Calculated properties

At the LC-ωPBE level, TeI4 (I41/amd) (on the r2SCAN+rVV10 structure) shows a calculated band gap of 6.4 eV. At the r2SCAN0 level, sylvanite AgAuTe4 shows a volume of 30 Å³ per atom. Measurements on it find a volume of 27.76 Å³/atom (diffraction). According to HSE, tremolite Ca2H2Mg5O24Si8 has a static dielectric constant of 7. Experimentally, it has a static permittivity of 8 (tremolite, 298 K). According to vdW-DF3-opt2, α-Li2IrO3 (C2/m) has a formation energy of -1.5 eV per atom. At the r²SCAN level, AlB2-type scandium diboride shows a cohesive energy of 6.37 eV per atom. According to PBE+D3, CdCsTe3Tm (Cmcm, No. 63) has a lattice constant a of 4.424 Å, a lattice constant b of 16.734 Å and a lattice constant c of 11.607 Å. When it is measured, a = 4.457, b = 16.824, c = 11.696 Å (293 K, diffraction, on the paper's own axes). At the r2SCAN+rVV10 level, ilmenite-type cobalt(II) titanate (remark: the highest of several in any direction; with HSE06's ε∞) shows a LO phonon at Γ of 781 cm⁻¹. According to rVV10, Co2SiTi (Fm-3m, No. 225) has a lattice constant a of 5.770 Å. Experiment gives it a = 5.733 Å (L2_1 Heusler, 300 K). According to r²SCAN, CrB-type scandium monosilicide (Cmcm, No. 63) has a lattice constant a of 3.992 Å, a lattice constant b of 9.892 Å and a lattice constant c of 3.663 Å. Experiment gives ScSi (Cmcm) a = 3.988, b = 9.882, c = 3.659 Å (powder, experimental cell quoted from ICSD 42946, on the paper's own axes). According to optB88-vdW, potassium thioantimonate (K3SbS4) (Cmc2_1, No. 36) has a volume of 29 Å³ per atom. As measured, it has a volume of 29.12 Å³/atom (diffraction). At the HSE06, corrected for spin-orbit coupling level, hafnium germanate (HfGeO4) (I4_1/a, No. 88) shows a calculated least direct gap of 6.39 eV. According to evGW0, Tl2TeI6 (P21/c) (on the r2SCAN+rVV10 structure) has a calculated least direct gap of 2.70 eV. In experiments on Tl2TeI6 (P21/c), the optical gap is 1.47 eV (optical). At the HSE level, SnGeS3 (P21/c) shows a volume of 28 Å³ per atom. Measurements on SnGeS3 (P21/c) find a volume of 24.47 Å³/atom (diffraction). At the DFT-LDA level, CsO8Te3Y (R-3, No. 148) shows a lattice constant a of 7.190 Å and a lattice constant c of 28.416 Å. As measured, it has a = 7.377, c = 28.933 Å (298 K, diffraction). At the vdW-DF2 level, BrCsI2Pb (Pnma, No. 62) shows a volume of 49 Å³ per atom. As measured, BrCsI2Pb (P21/m) has a volume of 48.16 Å³/atom (295 K, diffraction). According to B3LYP, CdSiP2 (I-42d) has a bulk modulus of 74 GPa. Experiment gives it a bulk modulus of 97 GPa (chalcopyrite). At the B3LYP level, Cr2AlC MAX phase (P63/mmc) shows a lattice constant a of 2.898 Å and a lattice constant c of 12.899 Å. Measurements on it find a = 2.858, c = 12.818 Å (polycrystal). According to DFT-LDA, TlCl (Pm-3m) has a formation energy of -1.0 eV per atom. In experiments on TlCl (Pm-3m), the formation enthalpy is -204.1 kJ/mol (298 K). At the BEEF-vdW level, rock-salt barium oxide (Fm-3m, No. 225) shows a TO phonon at Γ of 93.5 cm⁻¹. Experimentally, it has a zone-centre TO phonon of 132 cm⁻¹ (cubic). At the HSE level, cobalt gallate (CoGa2O4) (Imma, No. 74) (remark: in its own antiferromagnetic order) shows a net magnetic moment of 0.0 μB per atom. According to vdW-DF-cx, strontium chromate (SrCrO4) (P2_1/c, No. 14) has a formation energy of -2.5 eV per atom. Experimentally, it has a formation enthalpy of -1435 kJ/mol (monoclinic). According to RPBE, half-Heusler NiSbTi has a volume of 18 Å³ per atom. Experimentally, it has a volume of 16.87 Å³/atom (diffraction). According to r2SCANh, wurtzite zinc sulphide has a static dielectric constant of 8. Measurements on ZnS (phase not stated) find a static permittivity of 8.32 (298 K, component 11, clamped, at 10 kHz). At the r2SCAN+D4 level, La4Cu6MnS10 (P-1) shows a spin moment of Mn of 4.32 μB.